First-principles data

Compound	Space group	System	experimental value	Functional	Remark	Result
2H-silicon carbide	P6₃mc	-1.2% axial strain in the [1-100] direction	unstrained SiC (P63mc): volume = 10.34 Å³/atom (diffraction)	PET-MAD-S 1.6 (machine-learned potential)	-	volume 10.3 Å³ per atom
ZnMnTe₂	Cm	-	-	MACE-MPA-0 (machine-learned potential)	-	volume 31.4 Å³ per atom
Mg2Cd3O5	Imm2	-	-	DFT-PBE	-	calculated smallest direct gap 0.663 eV
Cd3TeO6	P21/c	-	-	DFT-PBE	-	calculated smallest direct gap 0.721 eV
TaCo₂Ti	P4/mmm	-	-	MACE-MPA-0 (machine-learned potential)	not the ground state	bulk modulus 190 GPa
ordered Sn₀.₅Ge₀.₅Te	R3m	-	-	RPBE	-	calculated smallest direct gap 0.740 eV
Fe2CoPd2Ni	Amm2	+3% uniaxial strain along [010], other dimensions held	-	EAM (force field)	-	energy difference ΔE with respect to the unstrained lattice 6.984 meV/atom; longitudinal stress in uniaxial tension (+) or compression (−) 5.790 GPa
AlNiCoFe	P4mm	sheared by +3% between the [100] and [001] axes	-	DFT-PBEsol	-	mean NN distance 2.406 Å; shortest Ni–neighbor distance in the first coordination shell 2.431 Å; first-shell Ni bond distance (max.) 2.867 Å
Zn2HfZrO6	Fm-3m	-	-	DFT-r2SCAN	-	volume 13.4 Å³ per atom
TiMoS2Te2	P-6m2	+1.5% biaxial strain in the (0001) plane	-	DFT (LDA)	-	volume 21.0 Å³ per atom
Ga₂In₂SeTe₃	Pmm2	-	-	DFT-r2SCAN	-	first-shell Ga bond distance (max.) 3.047 Å
α-cristobalite-like carbon dioxide	-	-	-	DFT-PBE	doubtful: it includes the strain energy of another functional's geometry	relative energy vs. the C2 polymorph 8.50 meV/atom
ordered Zr₀.₅Ti₀.₅O₂	Cmmm	-0.8% equibiaxial strain in (100)	unstrained Zr0.5Ti0.5O2 (orthorhombic, Pbcn): density = 5.15 g/cm³ (theoretical density from unit cell)	DFT-PBE	-	length of lattice vector a 6.733 Å; lattice constant b 6.725 Å; unit cell dimension c 3.108 Å; mass density 4.793 g cm⁻³; mean NN distance 2.002 Å; shortest Ti–neighbor distance in the first coordination shell 1.980 Å
SnCd₂GeO₆	R3	-	-	SevenNet-l3i5 (machine-learned potential)	-	formation energy per atom -1.36 eV per atom
2H-zinc selenide	-	+3% equibiaxial strain in (0001)	unstrained ZnSe (wurtzite, P63mc): band gap = 2.79 eV (300 K, direct)	HSE06@PBE	-	calculated band gap 2.16 eV
Ga₄TeSeS₂	P3m1	-	-	optB88-vdW	doubtful: the gap is so narrow that the bands may be crossed or inverted	calculated smallest direct gap 0.051 eV
rock-salt LaAs	Fm-3m	-1.2% biaxial strain in the (001) plane	-	CHGNet 0.3.0 (machine-learned potential)	-	lowest optical-branch frequency at the BZ center (negative for an imaginary mode) 46.58 cm-1
Co2Ni3Si10	I4/mmm	-3% biaxial strain in the (001) plane	-	DFT-PBEsol	-	length of lattice vector a 3.666 Å; unit cell dimension c 27.68 Å; mass density 5.132 g cm⁻³; mean NN distance 2.274 Å; shortest Co–neighbor distance in the first coordination shell 2.252 Å; first-shell Co bond distance (max.) 2.305 Å
β-lithium arsenate	-	+1.2% axial strain in the [001] direction	-	DFT-PBEsol	-	volume 10.6 Å³ per atom
aluminum niobate (AlNbO₄)	Pmma	-	-	MACE-MPA-0 (machine-learned potential)	-	volume 13.6 Å³ per atom
CoScBaF₇	C2/c	-	-	PBE+U	-	volume 14.6 Å³ per atom
cubic barium zirconate	-	(001)-plane biaxial strain: -2.25%, cell clamped out of plane	-	DFT-PBE	-	mean NN distance 2.251 Å; shortest Zr–neighbor distance in the first coordination shell 2.070 Å; first-shell Zr bond distance (max.) 2.118 Å
PZT 50/50 (Pb₂ZrTiO₆)	P4/mmm	-	-	DFT-PBEsol	doubtful	electron band mass 0.75 m₀
GeSi₂N₄	Cc	-	-	PET-OMAD-S (machine-learned potential)	-	formation energy per atom -0.82 eV per atom